formula; symmetry; expt.; theory; remark; heat of formation [eV per atom]
trigonal In₃BN₂P₂; P3m1, no. 156; -; DFT-HSE06; -; 0.07
ScNbSe4; C2/m; -; DFT-r2SCAN; -; -1.13
monoclinic BiAg₂SbSe₄; P2/m, no. 10; -; PBEsol+D3(BJ); doubtful: it includes the strain energy of another functional's geometry; -0.16
SiGeO4; Pnc2; -; DFT-PBEsol; -; -2.20
tetragonal AgIr₂Sc₃; P4/mmm, no. 123; -; MS-PBEl; -; -0.80
MgSnF6; P312; -; DFT (LDA); -; -2.98
trigonal AlGaIn₄P₆; P3m1, no. 156; -; BLYP; doubtful: it includes the strain energy of another functional's geometry; -0.35
LaNi2Ga2; I4/mmm; -; r²SCAN+rVV10; -; -0.55
CaMg2Zn3; P4/mmm; -; DFT-HSE06; -; -0.12
ZnTi₃C₂ MAX phase; -; -; DFT-r2SCAN; -; -0.82
MgZn2In2O6; R3m; -; optPBE-vdW; doubtful: it includes the strain energy of another functional's geometry; -1.83
orthorhombic TiW₄C₅; Amm2, no. 38; -; DFT-r2SCAN; -; -0.19
tetragonal Ni₂CuSc₃; P4/mmm, no. 123; -; DFT-HSE06; -; -0.43
trigonal In₃Pd₂; P-3m1, no. 164; formation enthalpy = -285 kJ/mol (at 300 K, by direct drop calorimetry); DFT (LDA); -; -0.51
SrMg3O4; Pm-3m; -; DFT-HSE06; -; -2.42
tetragonal CdZnGeSe₄; I-4, no. 82; -; vdW-DF-cx; doubtful: it includes the strain energy of another functional's geometry; -0.42
cubic Pb₃SrS₄; Pm-3m, no. 221; -; DFT (LDA); -; -1.06
K4H3F; I4/mmm; -; PET-MAD-S 1.6 (machine-learned potential); -; -0.96
tetragonal NbGaO₄; I-4m2, no. 119; -; MACE-MPA-0+D3(BJ) (machine-learned potential); -; -2.39
hexagonal Ti₆GeSi₂; P-62m, no. 189; -; PET-OMat-S (machine-learned potential); -; -0.64
tetragonal SnIn₄S₃; I4/mmm, no. 139; -; N12; -; -0.18
monoclinic RuTa₅; C2/m, no. 12; -; PET-OMat-S (machine-learned potential); -; -0.20
Sr2Ca2Cd2As2SbP; Cm; -; WC; doubtful: it includes the strain energy of another functional's geometry; -0.94
Sr4NiAu; P4/mmm; -; DFT-r2SCAN; -; -0.18